Formula & Space group & Case & Functional & Remark & Result & measured \\
\hline
CdMnTe2 & Cm, no. 8 & - & r²SCAN & - & direction-averaged hole mass mh (harmonic mean) 0.353 m_e; max. atomic spin moment ms 4.382 μ_B & - \\
C6H4F4Cl2N2 & P-1, no. 2 & - & rVV10 & doubtful & direction-averaged hole mass mh (harmonic mean) 2.002 m_e & - \\
Pb4Cd2O4BrCl3 & P1, no. 1 & +0.75% biaxial strain in the (010) plane & rVV10 & - & direction-averaged hole mass mh (harmonic mean) 1.343 m_e; E_strained − E_unstrained 0.579 meV per atom; average in-plane stress (tensile positive) 0.559 GPa & - \\
ZnPb4Se4Te & I4mm, no. 107 & - & PBEsol & doubtful & direction-averaged hole mass mh (harmonic mean) 0.332 m_e & - \\
CsMg4SbP2 & P4/mmm, no. 123 & - & PBEsol & doubtful: two programs disagree under PBEsol & direction-averaged hole mass mh (harmonic mean) 3.110 m_e & - \\
Cs2UO2Cl4 & C2/m, no. 12 & +2.25% biaxial strain in the (001) plane, other dimensions held & LDA+U & doubtful & direction-averaged hole mass mh (harmonic mean) 4.055 m_e & - \\
Li4Sr4As3P & Pm & at 3 GPa & r²SCAN & - & direction-averaged hole mass mh (harmonic mean) 0.354 m_e & - \\
Ca4Zr4O11 & Amm2 & - & r²SCAN & doubtful & direction-averaged hole mass mh (harmonic mean) 1.452 m_e & - \\
C4H4Cl2HgN2O & P21/c, no. 14 & at 4.5 GPa & SCAN+rVV10 & doubtful & direction-averaged hole mass mh (harmonic mean) 5.179 m_e & - \\
CdHgSSe & I-4m2 & - & r²SCAN & doubtful: the gap is so narrow that the bands may be inverted & direction-averaged hole mass mh (harmonic mean) 0.084 m_e & - \\
S & Cmcm & - & vdW-DF2 & doubtful & direction-averaged hole mass mh (harmonic mean) 1.058 m_e & - \\
CaMgTi4O10 & Amm2, no. 38 & +1% uniaxial strain along [001] & r²SCAN & - & direction-averaged hole mass mh (harmonic mean) 2.344 m_e; E_strained − E_unstrained 0.450 meV per atom; tension-positive uniaxial stress 1.034 GPa & - \\
C2H7N3S2 & P-1, no. 2 & at 1 GPa & r2SCAN+D3(BJ) & doubtful & direction-averaged hole mass mh (harmonic mean) 4.139 m_e & - \\
Sr3Al3Si2VO14 & P321, no. 150 & - & PBEsol & doubtful & direction-averaged hole mass mh (harmonic mean) 3.371 m_e & - \\
AgHF2 & P63/mmc, no. 194 & +2.4% biaxial strain in the (0001) plane, other dimensions held & MS1 & - & direction-averaged hole mass mh (harmonic mean) 5.618 m_e; E_strained − E_unstrained 2.603 meV per atom; average in-plane stress (tensile positive) 1.694 GPa & - \\
PbMoO4 & I41/a, no. 88 & at 16 GPa & r²SCAN & - & direction-averaged hole mass mh (harmonic mean) 0.961 m_e; stiffness matrix element C11 190.3 GPa; stiffness matrix element C12 156.6 GPa; stiffness matrix element C13 101.8 GPa; stiffness matrix element C33 156.4 GPa & PbMoO4 (I41/a) at ambient pressure: C12 = 68.3 GPa (experiment of Coquin 1971), C13 = 52.8 GPa (experiment of Coquin 1971), C33 = 91.7 GPa (experiment of Coquin 1971); PbMoO4 (I41/a) at ambient pressure: C11 = 109 GPa (ultrasound velocities) \\